First-principles data

When a Ga-for-Si substitution in SiGe in Cmc21 (6.25% Ga-doped, under +2.4% (10-10) epitaxial strain) is calculated with DFT (PBEsol), the unit-cell parameter a is 4.007 Å, the unit-cell parameter b is 6.684 Å, the lattice parameter c is 6.618 Å, the average nearest-neighbor distance at the 4-coordinate dopant site is 2.462 Å and the relative change in volume per atom is -0.363 %.
We ran MACE-MPA-0 (machine-learned potential) on PbK in P4/mmm and found that its cell volume per atom is 37 Å^3/atom. In the lab, PbK (I41/acd) shows a volume of 39.21 Å³/atom (diffraction).
We ran DFT (r2SCAN) on a CoMoTi(010) slab in Ima2 (film 8.8 angstroms in thickness) and found that its average DOS within approximately ±0.2 eV of the Fermi level is 1.125 states/eV per atom.
When a Ti-for-Na substitution in CuNaAs in P63/mmc (1-in-8 replacement) is calculated with DFT (r2SCAN) (remark: doubtful), the average DOS within approximately ±0.4 eV of the Fermi level is 0.415 states/eV per atom.
We ran PBE+D3(BJ) on neutral antisite Te on the S sublattice in Sb2SSeTe in R3m (35-atom supercell, elemental reference states) and found that its defect formation enthalpy ΔHf is 0.8 eV.
We ran DFT (PBEsol) on a N-for-O substitution in zinc-blende CuO (doped with 25% nitrogen) and found that its average DOS within approximately ±0.4 eV of the Fermi level is 0.763 states/eV per atom.
We ran DFT-LDA on a Zn-for-Au substitution in purple gold (Al2Au) (1-in-16 replacement) (remark: doubtful: it includes the strain energy of another functional's geometry) and found that its ΔE_sub is 1.3 eV.
When a neutral vacant Al site in AlScO3 in R-3 (40-atom supercell, elemental reference states) is calculated with DFT-LDA, the defect formation enthalpy ΔHf is 13.0 eV.